Calculated properties

Formula  Space group  System  Method  Result  measured
GaIrLi₂ (110) surface  #216  10.5-Å-thick slab  GGA-PBE  density of states within about 0.2 eV of the Fermi level 0.329 states/eV per atom  -
L10 NiCo (110) surface  #123  10.3-Å-thick slab  GGA-PBEsol  density of states within about 0.2 eV of the Fermi level 1.272 states/eV per atom; spin polarisation near the Fermi level -77.56 %; largest spin moment on one atom 1.885 μB  -
Mn₂LaSi₂  #139  -  GGA-PBEsol  density of states within about 0.2 eV of the Fermi level 0.598 states/eV per atom; spin polarisation near the Fermi level -3.31 %; largest spin moment on one atom 1.762 μB  ordered moment = 2.4 μB (for Mn, roughly, the total moment in a canted structure, at 2 K, by neutron diffraction)
ZnCo (101̄0) surface  #191  11.3-Å-thick slab  GGA-PBE  density of states within about 0.2 eV of the Fermi level 0.843 states/eV per atom; spin polarisation near the Fermi level -64.49 %; largest spin moment on one atom 1.512 μB  -
CuZn  -  (110) film, about 8 Å thick  LDA  density of states within about 0.2 eV of the Fermi level 0.366 states/eV per atom  -
TiSi (010) surface  #65  12.3-Å-thick slab  GGA-PBEsol  density of states within about 0.2 eV of the Fermi level 0.697 states/eV per atom  -
NbTaN₂ (112̄0) surface  #187  8.8-Å-thick slab  LDA  density of states within about 0.2 eV of the Fermi level 0.485 states/eV per atom  -
C40 VSi2  P6222  (0001) surface, 8.4 Å film  r²SCAN  density of states within about 0.2 eV of the Fermi level 0.377 states/eV per atom; spin polarisation near the Fermi level -18.38 %; largest spin moment on one atom 1.334 μB  -